AM05 run on Ti2Pt2SiGe (P-4m2), -3.6% uniaxial strain along [100] finished: calculated VBM–CBM gap = 0.6 eV
LDA (VWN) run on Co4NiSi10 (Immm), at 8 GPa finished: calculated VBM–CBM gap = 0.0 eV
HSE06@PBE run on cinnabar mercuric telluride finished: calculated VBM–CBM gap = 1.1 eV [measured: HgTe (zincblende, F-43m): band gap = 0.0 eV (298 K, zero-gap, direct)]
GGA-PBEsol run on Ta3Mo3Si2C4 (P3m1) finished: calculated VBM–CBM gap = 0.0 eV
rSCAN run on Pd₃Au₂CuSn₆ (P3̄m1, #164) finished: calculated VBM–CBM gap = 0.0 eV
GW (G₀W₀@PBE) run on Ga2B2N3P (Pmm2), at 2 GPa finished: calculated VBM–CBM gap = 2.5 eV
GW (G₀W₀@PBEsol) run on MgZnO₂ (P4/mmm, #123), +3% uniaxial strain parallel to [110] finished: calculated VBM–CBM gap = 3.3 eV [measured: Mg0.5Zn0.5O (alloy): band gap = 4.5 eV (film)]
HSE06@PBE run on bismuth telluride chloride (P6₃mc, #186) finished: calculated VBM–CBM gap = 1.7 eV [measured: band gap = 0.7 eV (polar hexagonal layered, optical spectroscopy)]
GGA-PBEsol run on Ge₃SiO₈ (C2, #5), (001) biaxial strain, ε = -1% finished: calculated VBM–CBM gap = 3.8 eV
GW (G₀W₀@PBE) run on zinc-blende ZnSe (F-43m) finished: calculated VBM–CBM gap = 2.4 eV [measured: band gap = 2.7 eV (zincblende, 298 K)]
WC run on tetragonal dimolybdenum boride, (001) biaxial strain, ε = -1% finished: calculated VBM–CBM gap = 0.0 eV [measured: unstrained Mo2B (I4/mcm): band gap = 0 eV (a metal, no gap)]
r²SCAN+rVV10 run on AuYH₄ (Cmmm, #65) finished: calculated VBM–CBM gap = 0.0 eV
r²SCAN run on Y2FeCo3B4 (C222), +3.6% uniaxial strain along [001] finished: calculated VBM–CBM gap = 0.0 eV
r²SCAN run on TaC (F-43m) finished: calculated VBM–CBM gap = 0.0 eV
GGA-PBE run on GeTiN₂ (R3̄m, #166), at the lattice parameters of SnTiN₂ finished: calculated VBM–CBM gap = 0.0 eV
r²SCAN run on Al2NAs (Pm), on the lattice of Ga2NAs finished: calculated VBM–CBM gap = 0.0 eV
GGA-PBE run on Ga₃AlSb₄ (R3m, #160) finished: calculated VBM–CBM gap = 0.2 eV
HSE06@PBE run on LiSbHf₂O₆ (I4̄2m, #121) finished: calculated VBM–CBM gap = 2.8 eV
PBE0 run on willemite-II Si3N4 (I-43d), -1% biaxial strain in the (001) plane finished: calculated VBM–CBM gap = 6.3 eV [measured: unstrained Si3N4 (amorphous): band gap = 5.0 eV (298 K)]
GLLB-SC run on Sc₂Ge₂Te₅ (P3̄m1, #164), (112̄0) biaxial strain, ε = +0.5% finished: calculated VBM–CBM gap = 1.3 eV
PW91 run on In₄Se₃S, two-dimensional crystal finished: calculated VBM–CBM gap = 1.6 eV
GGA-PBE run on ZrPtSi (Pnma, #62), +2.25% shear deformation between [100] and [001] finished: calculated VBM–CBM gap = 0.0 eV
HSE06@PBE run on TaNbO₅ (Pmn2₁, #31) finished: calculated VBM–CBM gap = 4.0 eV
revPBE run on KScTi2O6 (Amm2) finished: calculated VBM–CBM gap = 2.4 eV